Crystal	Symmetry	lab value	Theory	Remark	Result
Al1 F1 I2 O6	P4bm, No. 100	-	r2SCAN	-	volume per atom 14.7 Å³/atom
skutterudite CeFe4P12	-	bulk modulus 162 GPa (filled skutterudite, high-pressure X-ray diffraction)	r2SCAN	-	compression modulus 169 GPa
FeSbTe	P21/c	density 7.97 g/cm³ (arsenopyrite type, 298 K, X-ray density)	r2SCAN	-	density 7.91 g/cm3; formation energy ΔE_cp relative to the most competing phases 82 meV/atom; cohesive energy E_c 3.17 eV atom⁻¹; DOS at E_F 0.13 per eV per atom
B4 Li4 Mo1	P-3m1, No. 164	-	a learned potential, which relaxed it where DFT didn't	-	volume after relaxation with a machine-learning potential only 12.34 Å³/atom; E_form (relaxed and evaluated with an ML potential) -0.226 eV atom⁻¹; energy above hull after MLIP-only relaxation 30 meV/atom
Y2Ag2Au	I4/mmm	-	PBEsol	-	PBEsol orientation-averaged coefficient of linear thermal expansion α at room temperature in the full quasiharmonic approximation 15.7 10⁻⁶/K; fraction of the positive thermal expansion canceled by negative-Grüneisen modes at room temperature (PBEsol) 5 %; mean linear CTE mismatch vs 21 × 10⁻⁶/K at room temperature (PBEsol) 6.9 10⁻⁶/K
TlSbSe2	Cm	TlSbSe2 (monoclinic, P21): band gap 0.82 eV (single crystal)	HSE06	-	calculated band gap 0.64 eV
monoclinic bismuth oxide	-	-	r2SCAN+rVV10	without LO-TO splitting	top zone-centre optical mode 541 cm-1
phenakite-type FLiBe	-	-	r2SCAN+rVV10	-	ε(0) 4.0
Ga1 Se3 Y1	Cmc21, No. 36	-	r2SCAN	-	average electron effective mass 0.43 m_e
V2C	Pbcn	volume 10.99 Å³/atom (diffraction)	r2SCAN	-	volume per atom 10.8 Å³/atom
B1 Ga2 In1 O6	Pnma, No. 62	-	r2SCAN	-	electron DOS mass 0.31 m_e; lightest principal electron mass 0.31 m_e; heaviest principal electron mass 0.33 m_e; splitting between the lowest and next conduction bands at the conduction band minimum 2.38 eV; hole density-of-states effective mass 11.09 m_e; m_h* along the lightest direction 2.14 m_e
Cu1 Ga1 Ni1 Pt1	Pmmm, No. 47	-	r2SCAN	-	density 12.63 g/cm3; cohesive energy E_c 4.66 eV atom⁻¹; DOS at E_F 0.284 per eV per atom